First-principles data

## Ge11Si (No. 8)
DFT-LDA results
remark: doubtful: it includes the strain energy of another functional's geometry
enthalpy of formation: 0.01 eV per atom

## Pt3Zn (No. 221), lattice fixed to that of Ag3Zn
DFT (PBE) results
near-Fermi-level density of states (DOS, window half-width ≈ 0.2 eV): 1.087 states/eV per atom
mean Fermi velocity ⟨vF⟩: 3.687 10⁵ m/s

## tungsten(VI) sulfide (No. 130), under an applied pressure of 1.5 GPa
GFN1-xTB (tight binding) results
remark: doubtful: it relaxed to a cell whose proportions differ from the given one's by over 8%
V/N: 21.3 Å³ per atom

## HfO6Pb2Sn (No. 107)
MACE-MPA-0 (machine-learned potential) results
energy relative to the Pmm2 ordering: -6.845 meV/atom

## Ru4RhCoAl6 (P4mm)
DFT (PBE) results
V/N: 13.3 Å³ per atom

## tungstic oxide (No. 221), +2% strain along [001], no Poisson relaxation
DFT (PBE) results
calculated bandgap energy: 0.52 eV
lab value: unstrained WO3 (phase not stated): band gap 2.8 eV (indirect, approximate)

## PdCo3 (Cmmm)
WC results
net magnetization: 1.40 μB/atom

## MgS5Zn4 (No. 160), +3% equibiaxial strain in (0001)
DFT (PBE) results
a: 3.999 Å
c lattice constant: 46.79 Å
D_calc: 3.429 g/cm3
average nearest-neighbor distance: 2.377 Å
minimum distance from S to its nearest neighbors: 2.359 Å
maximum first-shell bond length around sulfur: 2.475 Å

## BiGaN2 (No. 166)
DFT (PBE) results
near-Fermi-level density of states (DOS, window half-width ≈ 0.2 eV): 0.074 states/eV per atom

## MoS4W (No. 187)
GLLB-SC results
calculated bandgap energy: 1.26 eV
lab value: MoS4W (alloy, P63/mmc): band gap 1.4 eV (photoluminescence at ambient conditions)

## Hf3N4Ti (No. 221), under uniaxial strain of +1.5% in the [111] direction
DFT (PBE) results
V/N: 11.4 Å³ per atom

## CdTe5Zn4 (No. 119)
DFT-LDA results
me*: 0.08 mₑ